Task: estimate the DFT-PBEsol result for the K_V defect in α-O₄Sr₂V (site fraction 1/5).
Answer: lattice constant a 3.979 Å, unit-cell edge length c 12.37 Å, average distance from the impurity site to the 6 nearest atoms 2.346 Å and change in average atomic volume 9.228 %

Q: What does SevenNet-l3i5 (machine-learned potential) give for orthorhombic Co₃Cu₂Mo₂Rh (C222)?
A: The volume is 12.5 Å³/atom.

Q: What does DFT-r2SCAN give for rhombohedral InLa₄Zn₂ (R3̄m)?
A: The D(E) averaged from about 0.2 eV below to about 0.2 eV above EF is 1.002 states/eV per atom.

Task: estimate the DFT-HSE06 result for a neutral Hf vacancy in HfTi2C (Cmmm) (36-atom cell).
Answer: D(E) averaged from about 0.4 eV below to about 0.4 eV above EF 0.598 states/eV per atom

Q: What does DFT-PBEsol give for the (110) face of cubic AsCoNi (F4̄3m) (9.5 Å thick film)?
A: The workfunction is 4.79 eV.

Q: What does MACE-MPA-0 (machine-learned potential) give for rhombohedral CoCuS₂ (R3̄m)?
A: The frequency of the lowest Γ-point optical mode (negative values denote imaginary frequencies) is 83.42 cm^-1.

Task: estimate the DFT-PBEsol result for the (001) surface of ScCrO3 (Pnma) (10.0 Å film) (remark: not the ground state).
Answer: valence band maximum below the vacuum level 4.15 eV

Q: What does DFT-PBEsol give for tetragonal SSeTe₂Zn₄ (I4̄)?
A: The volume is 24.1 Å³/atom.

Q: What does MS2 give for tetragonal ordered Ta₀.₅Nb₀.₅S₂ (I4₁md) (remark: doubtful: it includes the strain energy of another functional's geometry)?
A: The heat of formation is -0.88 eV/atom.

Task: estimate the r²SCAN+SOC result for the Mn_Co defect in hexagonal Co₃Si (P6₃/mmc) (site fraction 1/18).
Answer: D(E) averaged from about 0.4 eV below to about 0.4 eV above EF 0.990 states/eV per atom, net magnetic moment of the simulation cell (spin only) 22.77 Bohr magnetons, highest spin moment of any atom 2.831 Bohr magnetons and magnitude of the largest atomic orbital magnetic moment 0.065 Bohr magnetons

Q: What does DFT-r2SCAN give for tetragonal MoNb₃NiTi (I4/mmm)?
A: The D(E) averaged from about 0.4 eV below to about 0.4 eV above EF is 0.923 states/eV per atom.

Q: What does DFT-HSE06 give for tetragonal BeGeLiNaSe₄ (I4̄)?
A: The volume is 23.1 Å³/atom.

Task: estimate the CHGNet 0.3.0 (machine-learned potential) result for CoOsF6 (R-3).
Answer: frequency of the lowest Γ-point optical mode (negative values denote imaginary frequencies) -62.14 cm^-1

Task: estimate the r²SCAN-L result for monoclinic Al₄Cu₄Ta₃W (Cm).
Answer: D(E) averaged from about 0.4 eV below to about 0.4 eV above EF 0.416 states/eV per atom

Q: What does PET-OMat-S (machine-learned potential) give for hexagonal ordered Ba₀.₅Sr₀.₅Au₂ (P6/mmm)?
A: The heat of formation is -0.76 eV/atom.

Q: What does vdW-DF2 give for the (101̄0) face of trigonal Ni₂Pd (P3̄m1) (9.0 Å thick film)?
A: The workfunction is 5.26 eV.

Task: estimate the mTASK result for a sheet of monoclinic ordered MoSe₀.₅S₁.₅ (Pm) (1-layer slab).
Answer: calculated VBM–CBM gap 1.94 eV
Experiment gives MoSe0.5S1.5 (alloy, P63/mmc) an optical gap of 1.79 eV (1 layer, photoluminescence).

Task: estimate the DFT-HSE06 result for the neutral Ge_Sr defect in melilite-type Ge₂MnO₇Sr₂ (48-atom supercell).
Answer: calculated largest energy gap near the Fermi level 3.381 eV, calculated HOMO-LUMO gap 3.381 eV, net magnetic moment of the simulation cell (spin only) 20 Bohr magnetons and highest spin moment of any atom 4.234 Bohr magnetons
Experiment gives undoped Ge2MnO7Sr2 (P-421m) a band gap of 3.5 eV (powder, diffuse reflectance).

Task: estimate the DFT-PBEsol result for the (100) face of tetragonal Hf₂N₄NbTi (I4̄m2) (6.6 Å thick film).
Answer: D(E) averaged from about 0.2 eV below to about 0.2 eV above EF 0.444 states/eV per atom

Q: What does DFT-HSE06 give for the (010) surface of Li2S (Pnma) (7.5 Å film)?
A: The valence band maximum below the vacuum level is 5.37 eV.

Q: What does DFT-r2SCAN give for tetragonal MgPt₂Zr₂ (P4/mbm)?
A: The lattice constant a is 7.574 Å and the unit-cell edge length c is 3.385 Å.

Task: estimate the DFT-r2SCAN result for the Nb_Sc defect in monoclinic InScZr₄ (C2/m) (site fraction 1/6).
Answer: energy of substitution 0.68 eV

Q: What does HISS+SOC give for the (100) face of tetragonal BaBiFMg (P4/nmm) (7.0 Å thick film)?
A: The calculated Eg^dir is 0.856 eV.
In the lab, bulk BaBiFMg (LaOAgS-type (1111) tetragonal, P4/nmm) shows a band gap of 0.9 eV (powder, diffuse reflectance).

Q: What does DFT-PBEsol give for tetragonal AuHfIn (I4/mmm)?
A: The D(E) averaged from about 0.4 eV below to about 0.4 eV above EF is 0.334 states/eV per atom.

Q: What does BEEF-vdW give for a neutral Sb vacancy (site 1 of 2) in In3NPSb (Cm) (36-atom cell)?
A: The D(E) averaged from about 0.4 eV below to about 0.4 eV above EF is 0.117 states/eV per atom.

Q: What does DFT-r2SCAN give for the N_O defect (site 1 of 4) in orthorhombic GeO₈TiZr₂ (Cmm2) (site fraction 1/16)?
A: The net magnetic moment of the simulation cell (spin only) is 0.999 Bohr magnetons and the highest spin moment of any atom is 0.602 Bohr magnetons.

Task: estimate the SevenNet-l3i5 (machine-learned potential) result for the Pd_Ni defect (next to 4 Cu, 1 Sb and 3 Sn) in trigonal Cu₃Ni₆SbSn₂ (P3̄m1) (site fraction 1/24).
Answer: energy of substitution -0.30 eV

Q: What does r²SCAN+rVV10 give for orthorhombic Te₂W (Pmn2₁)?
A: The heat of formation is -0.11 eV/atom.
Measurements on Te2W (Pmn21) find a formation enthalpy of -0.131 eV/atom (single crystal, 298.15 K, fluorine combustion calorimetry).

Task: estimate the DFT-HSE06 result for the neutral Ruᵢ defect in hexagonal In₃RuY₂ (P6₃/mmc) (36-site supercell, all Δμ = 0 relative to the elemental phases) (remark: doubtful: it includes the strain energy of another functional's geometry).
Answer: E_form 1.89 eV

Task: estimate the DFT-r2SCAN result for a neutral Co-on-Gd antisite in Gd3CoAlS7 (P63) (24-atom cell).
Answer: net magnetic moment of the simulation cell (spin only) 37 Bohr magnetons and highest spin moment of any atom 6.777 Bohr magnetons

Q: What does DFT (LDA) give for the (10-10) surface of YSc2S3 (P-3m1) (12.9 Å film)?
A: The D(E) averaged from about 0.2 eV below to about 0.2 eV above EF is 0.565 states/eV per atom.

Task: estimate the DFT-r2SCAN result for tetragonal ordered Hf₀.₈₇₅Ti₀.₁₂₅C (P4/mmm).
Answer: D(E) averaged from about 0.4 eV below to about 0.4 eV above EF 0.128 states/eV per atom